CuTaS3 (Pnma): calculated and measured properties

Volume. Measurements give 19.80 Å³/atom (diffraction). Calculations give 20.27 Å³/atom with PBE, 19.43 Å³/atom with r²SCAN+rVV10, 20.2 Å³/atom with HSE06, 20.21 Å³/atom with SevenNet-0 (machine-learned potential), 18.71 Å³/atom with HSE06+D3, 19.91 Å³/atom with r²SCAN, 20.64 Å³/atom with MACE-MPA-0 (machine-learned potential), 18.93 Å³/atom with PET-OMat-S+D3(BJ) (machine-learned potential), 19.02 Å³/atom with PBEsol, 19.38 Å³/atom with PET-MAD-S 1.6+D3(BJ) (machine-learned potential) and 19.55 Å³/atom with r²SCAN+D4.

Band gap. Measurements give 1.0 eV (optical gap, roughly, at an unstated temperature, by diffuse reflectance, on a powder). Calculations give 0.33 eV with AM05, 0.33 eV with PBEsol, 0.52 eV with rSCAN, 0.43 eV with WC, 0.41 eV with LDA, 1.16 eV with an optimally tuned hybrid with spin-orbit coupling, 1.13 eV with HSE06, 0.58 eV with r²SCAN+rVV10, 0.40 eV with PW91, 1.15 eV with HSE06+D3, 0.36 eV with PBE, 0.61 eV with r²SCAN, 0.60 eV with SCAN and 0.95 eV with GLLB-SC.